indium oxide (In2O3) [R-3c], pressurized to 15 GPa | HSE06@PBE | computed direct band gap 3.200 eV [lab value: In2O3 (Ia-3) at ambient pressure: band gap 2.93 eV (single crystal, photoelectron spectroscopy)]
calcium lead titanium oxide (CaPbTi2O6) [P4mm] | LDA | computed direct band gap 2.740 eV